DFT results

[AM05] O6SiTi2 [C2, no. 5] (remark: doubtful): hole effective mass (harmonic mean over directions) = 1.886 m₀
[LDA] TaNbN2 [Pmm2]: B_0 = 367 GPa
[CHGNet 0.3.0 (machine-learned potential)] FePdCo2 [I4/mmm]: mean atomic volume = 12 Å3/atom
[vdW-DF2] S2Ta [R-3m, no. 166]: mean atomic volume = 22 Å3/atom; vs expt.: S2Ta (Fmm2): volume = 35.06 Å³/atom (diffraction)
[r²SCAN] MgO3Zn2 [Cm, no. 8]: a = 11.77 Å, cell parameter along the b axis = 3.257 Å, lattice parameter c = 7.642 Å, mass per unit volume = 4.745 g/cc, avg. NN distance r_NN = 1.969 Å, angle between the a and c axes of the conventional cell = 104.0 °
[GGA-PBE] GeO3Zr [Amm2, no. 38], on the lattice of GeSnO3: wavenumber of the lowest-lying optical phonon at the Brillouin zone centre (negative if imaginary) = -229.2 cm-1
[GGA-PBEsol] Pb2HfTiO6 [Pmm2], -1% biaxial strain in the (001) plane: mean atomic volume = 13 Å3/atom
[MACE-MPA-0 (machine-learned potential)] rutile-type CuF2 [P4_2/mnm, no. 136], -2.4% biaxial strain in the (001) plane: strain energy = 3.065 meV atom⁻¹, average of the two in-plane principal stresses (tension taken as positive) = -1.952 GPa
[GGA-PBEsol] I2K2Na2O [I4/mmm, no. 139] (remark: without LO-TO splitting): highest phonon wavenumber at q = 0 (without LO–TO splitting) = 384 cm-1
[GGA-PBEsol] MnCoNi [P3m1] (remark: doubtful): density of states N(E) averaged over approximately E_F ± 0.2 eV = 1.704 states/eV per atom, Fermi velocity averaged over the Fermi surface = 2.494 10⁵ m/s, direction-averaged Drude plasma frequency = 6.014 eV, free-carrier plasma energy in the ab plane = 6.534 eV, free-carrier plasma energy in the c direction = 4.809 eV, ⟨ρλ⟩ (orientational average) = 4.144 10⁻¹⁶ Ω m²
[LAK] AlCdInO4 [R3m, no. 160]: mean atomic volume = 13 Å3/atom
[GGA-PBE] BH2O3RbZn2 [R32, no. 155], on the lattice of RbZn2BO3F2 (remark: doubtful: it relaxed to a cell whose proportions differ from the given one's by over 8%): conduction-band effective mass = 0.69 m₀
[GGA-PBEsol] ordered Ba0.5Sr0.5TiO3 [P4/mmm, no. 123], +0.75% biaxial strain in the (100) plane: conduction-band effective mass = 0.56 m₀
[GGA-PBE] Ba2O6SnTi [P4/mmm, no. 123], +1.2% uniaxial strain along [001] (remark: doubtful): hole effective mass (harmonic mean over directions) = 1.168 m₀
[r²SCAN] Al6Ni3Rh2Ru [Pmm2, no. 25] (remark: doubtful: it includes the strain energy of another functional's geometry): formation enthalpy = -0.8 eV/atom
[HSE03] AlN6Sc5 [P2/m, no. 10]: theoretical E_g^dir = 0.929 eV